{"formula": "hexagonal HfB₂", "xc": "r2SCAN+rVV10", "atomic volume [A^3/atom]": 9.8, "expt.": "volume = 9.90 Å³/atom (diffraction)"}
{"formula": "La4Al3O10", "sg": "I4/mmm", "xc": "r2SCAN", "atomic volume [A^3/atom]": 11.6}
{"formula": "PdPtS₂", "sg": "No. 98", "xc": "HSE06", "atomic volume [A^3/atom]": 18.7}
{"formula": "Mn₂Ga₃AlO₈", "sg": "No. 166", "xc": "r2SCAN+U", "atomic volume [A^3/atom]": 10.6}
{"formula": "Te₇S₂", "sg": "No. 5", "xc": "r2SCAN+rVV10", "atomic volume [A^3/atom]": 32.5}
{"formula": "Cu2Ge3As2Te2", "sg": "Cmc21", "xc": "r2SCAN+rVV10", "atomic volume [A^3/atom]": 23.8}
{"formula": "PoSe₃", "sg": "No. 63", "xc": "optB86b-vdW", "atomic volume [A^3/atom]": 28.1}
{"formula": "Nb6V3O11", "sg": "R-3m", "xc": "r2SCAN+U", "atomic volume [A^3/atom]": 12.1}
{"formula": "CuVO₂", "sg": "No. 12", "xc": "r2SCAN+U", "atomic volume [A^3/atom]": 11.3}
{"formula": "BiZn(OH)Te2·5H2O", "sg": "Cm", "xc": "optB86b-vdW", "atomic volume [A^3/atom]": 13.9}
{"formula": "CsNbMoTe₄", "sg": "No. 57", "xc": "HSE06", "atomic volume [A^3/atom]": 32.6}
{"formula": "CaAgBiTe3", "sg": "R3m", "xc": "r2SCAN+rVV10", "atomic volume [A^3/atom]": 32.3}
{"formula": "Cu₂ZnTiS₄", "sg": "No. 82", "xc": "r2SCAN", "atomic volume [A^3/atom]": 18.8}
{"formula": "NdSb5O12", "sg": "R-3m", "xc": "r2SCAN", "atomic volume [A^3/atom]": 13.9}
{"formula": "full-Heusler ScPt₂Sn", "xc": "r2SCAN", "atomic volume [A^3/atom]": 17.7, "expt.": "volume = 17.28 Å³/atom (diffraction)"}
{"formula": "Rb₄PbTiO₆", "sg": "No. 12", "xc": "r2SCAN+U", "atomic volume [A^3/atom]": 19.0}
{"formula": "Hf₂IrAl₃", "sg": "No. 194", "xc": "PBEsol", "atomic volume [A^3/atom]": 16.4}
{"formula": "ordered In₀.₂₅Ga₀.₇₅S", "sg": "No. 156", "xc": "r2SCAN+rVV10", "atomic volume [A^3/atom]": 22.7}
{"formula": "Li₁₆Hf₈WMo₇O₄₈", "sg": "No. 146", "xc": "r2SCAN+U", "atomic volume [A^3/atom]": 10.6}
{"formula": "BiSb₃", "sg": "No. 10", "xc": "r2SCAN", "atomic volume [A^3/atom]": 33.1}
{"formula": "Ba₈Pt₃Cu", "sg": "No. 166", "xc": "optB86b-vdW", "atomic volume [A^3/atom]": 43.5}
{"formula": "LaSbS₄", "sg": "No. 88", "xc": "HSE06", "atomic volume [A^3/atom]": 25.1}
{"formula": "ScHf₃S₆", "sg": "No. 12", "xc": "r2SCAN+rVV10", "atomic volume [A^3/atom]": 19.9}
{"formula": "Sr₆La₃Ga₂GeV₆O₂₇", "sg": "No. 162", "xc": "r2SCAN", "atomic volume [A^3/atom]": 11.5}
{"formula": "CaGa₂AlON₃", "sg": "No. 160", "xc": "r2SCAN", "atomic volume [A^3/atom]": 11.8}
{"formula": "InSnTe₂", "sg": "No. 166", "xc": "rev-vdW-DF2", "atomic volume [A^3/atom]": 31.4}
{"formula": "CaAl2Si2-type BaMg2As2", "sg": "P-3m1", "xc": "r2SCAN", "atomic volume [A^3/atom]": 27.0}
{"formula": "Li4RhH5", "sg": "I4/m", "xc": "r2SCAN", "atomic volume [A^3/atom]": 7.9, "expt.": "Li4RhH5 (Cmcm): volume = 7.78 Å³/atom (diffraction)"}
{"formula": "W2OsC", "sg": "R-3m", "xc": "PBEsol", "atomic volume [A^3/atom]": 12.8}
{"formula": "4H-SiC", "sg": "No. 186", "xc": "r2SCAN", "atomic volume [A^3/atom]": 10.3, "expt.": "SiC (24-layer polytype, R3m): volume = 10.37 Å³/atom (diffraction)"}
{"formula": "ordered BiSb₀.₅As₀.₅", "sg": "No. 160", "xc": "r2SCAN+rVV10", "atomic volume [A^3/atom]": 30.5}
{"formula": "BaZn(CO₃)₂", "sg": "No. 167", "xc": "HSE06", "atomic volume [A^3/atom]": 12.6}